Simulation summary

GaSrN [P4/nmm, tetragonal] was studied in optB88-vdW, where its volume per atom equals 19.2 Å3/atom.
Hf6CNO [P312] (-4.5% uniaxial strain along [1-100]) was studied in HSE06, where its volume per atom equals 15.3 Å3/atom.
ScLiK₂I₂Br₄ [I4/m, tetragonal] was studied in r2SCAN, where its volume per atom equals 32.2 Å3/atom.
NiSi2 [Pnnm] was studied in r²SCAN+rVV10, where its volume per atom equals 13.4 Å3/atom. In experiments on NiSi2 (Fm-3m), the volume is 13.17 Å³/atom (diffraction).
GaGeBi [R-3m] was studied in PBEsol, where its volume per atom equals 28.7 Å3/atom.
Within r2SCAN, Cu₃CrTe₄ [P-43m, cubic] is found to have a volume per atom of 26.1 Å3/atom.
Within PBEsol, AuCu₂AsSe₄ [I-42m, tetragonal] is found to have a volume per atom of 22.2 Å3/atom.
Al₄W₃ [I4/mmm, tetragonal] was studied in r2SCAN, where its volume per atom equals 15.3 Å3/atom.
Zn₂CdSTe₂ [I-4m2, tetragonal] (-1.5% uniaxial strain along [001]) was studied in HSE06, where its volume per atom equals 27.5 Å3/atom.
SnZrY [P4/nmm, tetragonal] was studied in SevenNet-0 (machine-learned potential), where its volume per atom equals 26.5 Å3/atom.
TaFeSr₂O₆ [Fm-3m, cubic] was studied in CHGNet 0.3.0 (machine-learned potential) (remark: not the ground state), where its volume per atom equals 13.0 Å3/atom. In the lab, TaFeSr2O6 (P21/c) shows a volume of 12.57 Å³/atom (diffraction).
MoTa₅CN₅ [P3m1, trigonal] was studied in PBEsol, where its volume per atom equals 10.6 Å3/atom.
Within HISS, Cu₃Ca₂Si [R-3m, rhombohedral] is found to have a volume per atom of 17.7 Å3/atom.
ZnHg₃PbS₅ [R3m, rhombohedral] was studied in PBEsol, where its volume per atom equals 25.5 Å3/atom.
YLuO₃ [P2/m, monoclinic] was studied in PBEsol, where its volume per atom equals 12.9 Å3/atom.
Within PET-OMat-S (machine-learned potential), MnAl2 [P6/mmm] (remark: not the ground state) is found to have a volume per atom of 14.0 Å3/atom.
ordered Mg₀.₂₅Cd₀.₅Hg₀.₂₅S [Pm, monoclinic] (+1.2% uniaxial strain along [001]) was studied in LDA, where its volume per atom equals 24.1 Å3/atom.
Ag2Se [P212121] was studied in SOGGA (remark: doubtful: it relaxed to a cell whose proportions differ from the given one's by over 8%), where its volume per atom equals 18.6 Å3/atom. Experiment gives it a volume of 19.86 Å³/atom (290 K, diffraction).
Within r²SCAN-L, Al₆PtNiRh₄ [I4/mmm, tetragonal] is found to have a volume per atom of 13.3 Å3/atom.
Al₄TaHf [F-43m, cubic] was studied in r2SCAN, where its volume per atom equals 16.3 Å3/atom.
Within HSE06+D3(BJ), La₂SeF₂Cl₂ [R-3m, rhombohedral] (-1.2% uniaxial strain along [1-100]) is found to have a volume per atom of 21.7 Å3/atom.
Y6ZnGeN8 [P-42m] was studied in r²SCAN+D3(BJ), where its volume per atom equals 16.3 Å3/atom.
anti-ThCr2Si2-type BiLa₂O₂ (-1.6% biaxial strain in the (001) plane) was studied in HSE06, where its volume per atom equals 23.1 Å3/atom.
Within r²SCAN+SOC, Ga₆AuLa [P4/mmm, tetragonal] (at 5 GPa) is found to have a volume per atom of 18.6 Å3/atom.